Crystal	Symmetry	Case	expt.	Theory	Remark	Result
MgSiO₃	No. 72	+3.38% [001]/[010] shear strain	unstrained MgSiO3 (clinoenstatite): refractive index 1.66 (at 589 nm, single listed index)	G0W0+BSE	-	EB of the lowest-lying direct exciton 1.140 eV; photon energy of the first optically allowed exciton resonance 6.696 eV; refractive index n at 589 nm with electron-hole interaction 1.529
CuIn4Sb4S	R3m	-	-	r²SCAN	-	E_form -0.15 eV atom⁻¹
MnAl	No. 221	biaxial ε∥ = +1%, (111) plane	-	DFT-LDA	without LO-TO splitting	highest optical phonon frequency at Γ 359 cm⁻¹
AuLi	No. 198	-	-	HSE	-	mean atomic volume 15.5 Å^3/atom
Au2In3Sn	P-4m2	-	-	r²SCAN-L	-	mean atomic volume 24.8 Å^3/atom
CsCl-type NiMn	-	-	volume 13.23 Å³/atom (diffraction)	GGA-PBEsol	-	mean atomic volume 11.8 Å^3/atom
GdOF	P4/nmm	-	GdOF (R-3m): formation enthalpy -1201 kJ/mol (powder, 298 K, oxide melt drop solution calorimetry)	SevenNet-l3i5+D3(BJ) (machine-learned potential)	-	E_form -3.80 eV atom⁻¹
L12 PtNi3	Pm-3m	+1% biaxial strain in the (001) plane	unstrained PtNi3 (Cu3Au type (L1_2), ordered, Pm-3m): saturation moment per atom 0.38 μB (annealed, ordered; extrapolated to 0 K)	GGA-PBEsol	-	net spin moment 0.61 μ_B/atom
MgAgGaTe₃	No. 8	-	-	HSE03	-	calculated band gap Eg 0.85 eV
RuAl	P213	-	RuAl (B2, Pm-3m): density 7.95 g/cm³	r²SCAN	-	mass per unit volume 7.693 g/cm³; mean NN distance 2.451 angstrom; lattice parameter a 4.799 angstrom; avg. NN distance at the Ru site (7 neighbors) 2.574 angstrom
RuRhPt2	P4/mmm	-	-	BEEF-vdW	-	mean atomic volume 15.0 Å^3/atom
BaSn₂O₃	No. 15	+2.25% [001]/[010] shear strain	-	SevenNet-l3i5 (machine-learned potential)	-	strain energy -0.438 meV per atom; stress in shear 0.190 GPa
Cu₂HgIn₂Se₃S₂	No. 8	-	-	GGA-PBEsol	-	Hill shear modulus 21.63 GPa; Young's modulus (Voigt–Reuss–Hill average) 58.37 GPa; maximum phonon frequency at Γ (simulation cell) 312.3 cm⁻¹; energy relative to the composition-weighted average of Cu₂HgIn₂S₅ and Cu₂HgIn₂Se₅ in their Cm forms 0.187 meV per atom; Poisson's ratio (Voigt–Reuss–Hill average) 0.349; longitudinal wave velocity of the polycrystalline aggregate 3.922 km s⁻¹
CaNi₃ZnAl	No. 10	uniaxial strain ε = -1% along [100]	-	HSE	-	calculated band gap Eg 0.00 eV
Na₂SbO₃F	No. 107	-	-	AM05	-	directionally averaged hole effective mass (harmonic mean) 1.332 m0
Ba₄Pt₂ZnCuSb₄	No. 44	uniaxial strain ε = -2% along [001]	-	GGA-PBEsol	-	near-Fermi-level density of states (DOS, window half-width ≈ 0.4 eV) 0.284 states/eV per atom; strain energy 3.284 meV per atom; uniaxial stress σ (positive in tension) -1.879 GPa
Rb₂K₂SeS	No. 31	-	-	GGA-PBEsol	without LO-TO splitting	highest optical phonon frequency at Γ 185 cm⁻¹
chalcopyrite ZnSnAs₂	-	-	volume 25.04 Å³/atom (diffraction)	MACE-MPA-0 (machine-learned potential)	-	mean atomic volume 26.2 Å^3/atom
Hg₂SnSiP₄	No. 82	-	-	HSE	-	calculated band gap Eg 1.17 eV
AgB	No. 166	-	-	GGA-PBEsol	-	mean atomic volume 11.9 Å^3/atom
TaNbMo₂C₂	No. 156	-	-	r²SCAN-L	-	calculated band gap Eg 0.00 eV
SnSi2Ge3	Cm	-	-	r²SCAN	-	shortest center-to-vertex distance in the Sn coordination polyhedron 2.596 angstrom; largest Sn–ligand distance in the first coordination shell 2.644 angstrom
Mg₂ZrCu₄Ge	No. 123	-	-	GGA-PBEsol	-	lowest zone-centre optic mode frequency (negative when imaginary) 69.65 cm⁻¹
Ti2S2SeTe	P3m1	-	-	optB88-vdW	-	lowest zone-centre optic mode frequency (negative when imaginary) 34.26 cm⁻¹